Calculated properties

hexagonal tantalum disilicide, ε_[11-20] = +1%, uniaxial by DFT-r2SCAN -> V/N 14.5 Å^3/atom [experimental value: unstrained TaSi2 (P6422): volume = 14.47 Å³/atom (diffraction)]
tetragonal Nb5CoSi2 (P-4m2) by DFT-r2SCAN -> V/N 15.6 Å^3/atom
hexagonal Ta2Nb2MoP5 (P-6m2), ordered P-6m2 structure with 20% unlike-atom pairs by DFT-PBEsol -> V/N 15.3 Å^3/atom
monoclinic Pb4Cd2Se3Te3 (Cm) by DFT-HSE06 -> V/N 29.7 Å^3/atom
orthorhombic HfSeTe (Immm), under an applied pressure of 4.5 GPa by HSE06+D3(BJ) -> V/N 29.7 Å^3/atom
orthorhombic W3Mo4 (Fmm2), ε_[001] = -0.8%, uniaxial by DFT-PBEsol -> V/N 15.5 Å^3/atom
CuPd6Sb2 (P-62m) by SG4 -> V/N 15.7 Å^3/atom
C5H7N11O6 (P-1) by rVV10 -> V/N 9.8 Å^3/atom [experimental value: volume = 9.97 Å³/atom (150 K, diffraction)]
tetragonal Sr5Pt2Sn (I4/mcm) by SevenNet-l3i5 (machine-learned potential) -> V/N 33.3 Å^3/atom
hexagonal Mn6BGe2 (P-62m), ε_[11-20] = +0.5%, uniaxial by DFT-PBEsol -> V/N 11.1 Å^3/atom
cubic Li2PtBr6 (Fm-3m) by DFT (LDA) -> V/N 26.3 Å^3/atom
ZnTa2O6 (C2), -2.4% biaxial strain in the (001) plane by PET-MAD-S 1.6 (machine-learned potential) -> V/N 12.1 Å^3/atom [experimental value: unstrained ZnTa2O6 (Pbcn): volume = 11.32 Å³/atom (diffraction)]
trigonal VZrPtSe6 (P3m1) by rev-vdW-DF2 -> V/N 22.1 Å^3/atom
orthorhombic TiRuBi2O8 (Amm2) by DFT-PBEsol -> V/N 12.9 Å^3/atom
rhombohedral Pb3GeSe4 (R-3m) by DFT-PBEsol -> V/N 26.6 Å^3/atom
tetragonal Nb6MoPd (I4/mmm), biaxial ε∥ = -1%, (110) plane by MACE-MPA-0 (machine-learned potential) -> V/N 17.3 Å^3/atom